Simulation summary

## trigonal B3PSb2 in P3m1, +2% biaxial strain parallel to (0001)
r2SCAN results
calculated bandgap energy: 0.73 eV

## tetragonal Fe8Co7Ni in P4/mmm
MACE-MPA-0 (machine-learned potential) results
lowest zone-center optical phonon frequency (negative if imaginary): 59.05 cm-1

## TiSn3S4Te4 in C2/m, +3.6% shear strain between [100] and [010]
r2SCAN results
near-Fermi-level density of states (DOS, window half-width ≈ 0.4 eV): 0.344 states/eV per atom
E_strain: 2.715 meV atom⁻¹
shear stress τ: 0.862 GPa

## NiSi2 in Fm-3m, -1.2% uniaxial strain along [001]
GFN1-xTB (tight binding) results
atomic volume: 15.0 Å^3/atom
experiment: unstrained NiSi2 (Fm-3m): volume 13.17 Å³/atom (diffraction)

## hexagonal PtMoSi in P-62m, under 3 GPa
PET-MAD-S 1.6 (machine-learned potential) results
atomic volume: 14.4 Å^3/atom

## monoclinic Zn2Hg2Se3Te in Pm, -1.2% [100] uniaxial strain
PBEsol results
maximum distance from Te to its first-shell neighbors: 2.748 Å
mean lateral strain ε_lat: 0.394 %

## trigonal Cd3SeTe2 in P-3m1
r2SCAN results
near-Fermi-level density of states (DOS, window half-width ≈ 0.2 eV): 0.299 states/eV per atom

## anatase TiO2, +2% [001] uniaxial strain
revPBE results
remark: without LO-TO splitting
top zone-centre optical mode: 602 cm-1
experiment: unstrained TiO2 (anatase, I41/amd): highest zone-centre phonon 639 cm⁻¹ (powder, Raman)

## monoclinic MnSiN2 in Cm, -1.5% [001] uniaxial strain
PBE results
largest local magnetic moment (spin contribution): 2.385 μB

## cubic CdPb3Te4 in Pm-3m
PBE results
remark: doubtful: the k-mesh, or the interpolation on it, may be too coarse
near-Fermi-level density of states (DOS, window half-width ≈ 0.2 eV): 0.083 states/eV per atom

## trigonal Ge2Ga2O5 in P-3m1
LDA results
heat of formation: -1.39 eV atom⁻¹

## trigonal PbZnSSe in P3m1, in the PbCdSSe lattice
PBEsol results
directionally averaged hole effective mass (harmonic mean): 0.635 m₀

## In3GaN2As2 in P-4m2
PBEsol results
C33: 113.5 GPa
C44: 34.87 GPa
Poisson's ratio (Voigt–Reuss–Hill average): 0.370
empirically predicted hardness HV: 3.747 GPa
longitudinal sound speed in the polycrystalline material: 4.414 km/s
transverse wave speed cT in a polycrystalline solid: 2.003 km/s

## cubic TiN in Fm-3m, in the HfN lattice
PBE results
near-Fermi-level density of states (DOS, window half-width ≈ 0.2 eV): 0.574 states/eV per atom
average Fermi velocity: 5.546 10⁵ m/s

## NbSSe in R3m, -1.6% biaxial strain in the (0001) plane
r2SCAN results
near-Fermi-level density of states (DOS, window half-width ≈ 0.2 eV): 0.819 states/eV per atom
average Fermi velocity: 2.493 10⁵ m/s

## SnSi4Ge5 in Cm, +2.4% uniaxial strain along [001]
GFN1-xTB (tight binding) results
atomic volume: 24.2 Å^3/atom